Computed values

PBEsol run on LiCuIn2Te2Se2 in Fmm2, no. 42 finished: E_form = -0.49 eV atom⁻¹
LDA run on ordered AlAs0.25Sb0.75 in Pmm2, no. 25 finished: E_form = -0.25 eV atom⁻¹
PBEsol run on Ta3CuAl2 in Pm, no. 6 finished: average DOS within approximately ±0.2 eV of the Fermi level = 0.575 states/eV per atom, free-carrier plasma energy averaged over all directions = 3.310 eV, orientationally averaged ρλ figure of merit = 16.94 10⁻¹⁶ Ω m²
r2SCAN run on Ti2AlC in R3m, no. 160 finished: in-plane ρ_0 × λ (⊥ c) = 13.64 10⁻¹⁶ Ω m², ρλ along the c-axis = 105.7 10⁻¹⁶ Ω m², ΔE (vs. P63/mmc phase) = 27.16 meV/atom
LDA run on SrCa2Zn in P4mm finished: mean atomic volume = 32.2 Å3/atom
LDA run on RbCa2Cl5 in Immm, +2.4% shear strain between [010] and [100] (remark: without LO-TO splitting) finished: highest Γ-point phonon frequency = 283 cm⁻¹
PBEsol run on SrCa3Cu in Pm-3m, on the lattice of SrCa3Pt (remark: doubtful) finished: average DOS within approximately ±0.2 eV of the Fermi level = 1.143 states/eV per atom
rMS-RPBEl run on In2Al3As5 in I-4m2 finished: calculated minimum direct band gap = 1.097 eV
LDA run on ordered InP0.5Sb0.5 in R3m, no. 160 finished: E_form = -0.09 eV atom⁻¹
rVV10 run on ordered ZrS1.5Te0.5 in P3m1, no. 156, +1% equibiaxial strain in (0001) finished: lowest q = 0 optical phonon frequency ν_opt (minus sign if imaginary) = 26.08 cm⁻¹
PET-OMAD-S (machine-learned potential) run on Sr2CaS3 in P-3m1, no. 164 finished: G_H = 34.11 GPa, E_VRH = 84.74 GPa, second-order elastic constant C11 = 96.91 GPa, second-order elastic constant C12 = 29.77 GPa, second-order elastic constant C13 = 37.39 GPa, second-order elastic constant C33 = 90.02 GPa
rVV10 run on MgGeSe2 in P63mc, no. 186 finished: lowest q = 0 optical phonon frequency ν_opt (minus sign if imaginary) = 14.71 cm⁻¹
MACE-MPA-0 (machine-learned potential) run on Sc8S5O7 in C2 (remark: without LO-TO splitting) finished: highest Γ-point phonon frequency = 545 cm⁻¹
r2SCAN run on TiMoRu3Ir3 in P4mm, no. 99, cell parameters taken from TiMoRu3Ni3 finished: ρ_ph(300 K) in the ab plane = 10.02 micro-ohm cm, c-axis electron-phonon resistivity at 300 K = 16.58 micro-ohm cm, λ_ep = 0.447, electron mean free path at 300 K = 8.054 nm
PBEsol run on Pb4CdS3Se2 in I4mm, no. 107 finished: lowest q = 0 optical phonon frequency ν_opt (minus sign if imaginary) = 10.62 cm⁻¹
HSE03 run on CsLaIn2I6 in R3, no. 146, -0.8% equibiaxial strain in (0001) finished: calculated minimum direct band gap = 2.821 eV
r2SCAN run on ordered ZnS0.25Se0.25Te0.5 in R3m, no. 160 finished: E_form = -0.69 eV atom⁻¹
PBEsol run on LaIrGe in P4/nmm finished: incompressibility = 79 GPa
PET-OMat-S (machine-learned potential) run on HfIrCoAl in F-43m, no. 216 finished: polycrystalline longitudinal sound velocity = 4.652 km/s, S-wave velocity of the polycrystalline material = 2.258 km/s, Debye temperature (elastic) = 306.5 K
r2SCAN run on Nb2IrPt5 in I4/mmm, no. 139, ε_[100] = -3%, uniaxial finished: lowest q = 0 optical phonon frequency ν_opt (minus sign if imaginary) = 59.73 cm⁻¹
r2SCAN run on double perovskite tricalcium tungstate, +1.5% [100]/[010] shear strain (remark: without LO-TO splitting) finished: highest Γ-point phonon frequency = 814 cm⁻¹ [experiment: unstrained Ca3WO6 (P21/c): highest zone-centre phonon = 811 cm⁻¹ (powder, Raman)]
HSE06 run on PbZn3Se3Te in Pmm2, no. 25 finished: lowest q = 0 optical phonon frequency ν_opt (minus sign if imaginary) = 16.27 cm⁻¹
r2SCAN+SOC run on NbTi3Sb2P2 in P3m1, no. 156, ε_[0001] = +3%, uniaxial finished: average DOS within approximately ±0.2 eV of the Fermi level = 0.431 states/eV per atom
WC run on SrZnCdF6 in P312, no. 149 (remark: doubtful) finished: directionally averaged hole effective mass (harmonic mean) = 4.243 m_e
PET-OMAD-S+D3(BJ) (machine-learned potential) run on Sc2InYN4 in P4mm, no. 99 finished: lowest q = 0 optical phonon frequency ν_opt (minus sign if imaginary) = 111.5 cm⁻¹
LDA run on SnIn4Te7 in P-3m1, no. 164 (remark: doubtful: it includes the strain energy of another functional's geometry) finished: E_form = -0.24 eV atom⁻¹
optB86b-vdW run on RaNiBr6 in R-3m, no. 166 finished: average DOS within approximately ±0.2 eV of the Fermi level = 0.459 states/eV per atom
mBEEF run on Hf2Nb2Al3 in P6/mmm, on the lattice of Hf2Zr2Al3 finished: average DOS within approximately ±0.2 eV of the Fermi level = 0.748 states/eV per atom
PBEsol run on CoPt2 in Immm, no. 71 finished: magnetic moment per atom = 0.86 μ_B/atom
PET-OMAD-S (machine-learned potential) run on GaBN2 in P-4m2, no. 115 finished: average lattice thermal conductivity at 300 K = 84.99 W m-1 K-1, lattice thermal conductivity κ_⊥ (normal to c) at 300 K = 90.39 W m-1 K-1, κ_L along the c axis at 300 K = 74.20 W m-1 K-1, isotropic average of the lattice thermal conductivity tensor at 300 K in the absence of isotopic disorder = 94.56 W m-1 K-1
EV93 run on BaZnO2 (barium zinc oxide) in P3121, no. 152, ε_[0001] = -3.6%, uniaxial finished: mean electronic dielectric constant ε_∞ = 3.974, zero-frequency electronic refractive index (directional average) = 1.994, n_e − n_o = 0.000
SCAN+rVV10 run on LaCo2Ag in P4/mmm, no. 123 (remark: doubtful: it relaxed to a cell whose proportions differ from the given one's by over 8%) finished: mean atomic volume = 18.7 Å3/atom